DFT results

As measured, Li2SO4 (P21/c) has a highest zone-centre phonon of 1194 cm⁻¹ (Raman). beta-Li₂SO₄ was studied in r²SCAN (remark: without LO-TO splitting), where its top zone-centre optical mode equals 1203 cm⁻¹. Within r2SCAN+rVV10, SrPbCl4 (space group Pmn21) (remark: without LO-TO splitting) is found to have a top zone-centre optical mode of 228 cm⁻¹. Within r²SCAN, CaMgF₄ (space group Cmc2₁, orthorhombic) (remark: without LO-TO splitting) is found to have a top zone-centre optical mode of 590 cm⁻¹. Li₂HPO₄ (space group P2₁, monoclinic) was studied in r²SCAN (remark: without LO-TO splitting), where its top zone-centre optical mode equals 3051 cm⁻¹. Within r²SCAN, ZrTi₂S₆ (space group C2/m, monoclinic) (remark: without LO-TO splitting) is found to have a top zone-centre optical mode of 372 cm⁻¹. Na₂HfF₆ (space group P4₂/mnm, tetragonal) was studied in r²SCAN (remark: without LO-TO splitting), where its top zone-centre optical mode equals 596 cm⁻¹. Li₂IBr (space group R-3m, rhombohedral) was studied in r2SCAN+D4 (remark: without LO-TO splitting), where its top zone-centre optical mode equals 332 cm⁻¹. Within r2SCAN+rVV10, KLiTe (space group P4/nmm, tetragonal) (remark: without LO-TO splitting) is found to have a top zone-centre optical mode of 337 cm⁻¹. Within r²SCAN, Sm2Zr2O7 (space group Fd-3m) (remark: without LO-TO splitting) is found to have a top zone-centre optical mode of 763 cm⁻¹. Experimentally, CsN3 (I4/mcm) has a highest zone-centre phonon of 2022 cm⁻¹ (azide antisymmetric stretch (nu3), infrared active). Within r²SCAN, tetragonal CsN₃ (remark: without LO-TO splitting) is found to have a top zone-centre optical mode of 2089 cm⁻¹. Na₂BeB₂O₅ (space group C2, monoclinic) was studied in r²SCAN (remark: without LO-TO splitting), where its top zone-centre optical mode equals 1399 cm⁻¹. La3CuSnS7 (space group P63) was studied in r²SCAN (remark: without LO-TO splitting), where its top zone-centre optical mode equals 385 cm⁻¹. Within r²SCAN, Ca3Sc2Ti3O12 (space group R3) (remark: without LO-TO splitting) is found to have a top zone-centre optical mode of 746 cm⁻¹. Within r²SCAN, RhSbTe (space group Pca21) (remark: without LO-TO splitting) is found to have a top zone-centre optical mode of 220 cm⁻¹. Within r2SCAN+rVV10, KI3Cl2 (space group Cmcm) (remark: without LO-TO splitting) is found to have a top zone-centre optical mode of 252 cm⁻¹. Experimentally, MgF2 (rutile, P42/mnm) has a highest zone-centre phonon of 511.2 cm⁻¹ (single crystal, 300 K, Raman spectroscopy). MgF2 (space group C2/m) was studied in r2SCAN+rVV10 (remark: without LO-TO splitting), where its top zone-centre optical mode equals 627 cm⁻¹. Hg₂PO₃F (space group Cm, monoclinic) was studied in r2SCAN+rVV10 (remark: without LO-TO splitting), where its top zone-centre optical mode equals 1172 cm⁻¹. Cs₂MgF₄ (space group I4/mmm, tetragonal) was studied in r²SCAN (remark: without LO-TO splitting), where its top zone-centre optical mode equals 465 cm⁻¹. Within r²SCAN, scheelite-type AgTcO₄ (remark: without LO-TO splitting) is found to have a top zone-centre optical mode of 896 cm⁻¹. Within r²SCAN, NaTl₂ScF₆ (space group Fm-3m, cubic) (remark: without LO-TO splitting) is found to have a top zone-centre optical mode of 510 cm⁻¹. Within r²SCAN, RbHClF (space group R3m) (remark: without LO-TO splitting) is found to have a top zone-centre optical mode of 2474 cm⁻¹. Within r2SCAN+D4, Au₄P₂S₆ (space group C2/m, monoclinic) (remark: without LO-TO splitting) is found to have a top zone-centre optical mode of 584 cm⁻¹. Within r²SCAN, hexagonal CsMgCl3 (space group P63/mmc) (remark: without LO-TO splitting) is found to have a top zone-centre optical mode of 380 cm⁻¹. Within r²SCAN, NaN₃ (space group I4/mcm, tetragonal) (remark: without LO-TO splitting) is found to have a top zone-centre optical mode of 2149 cm⁻¹.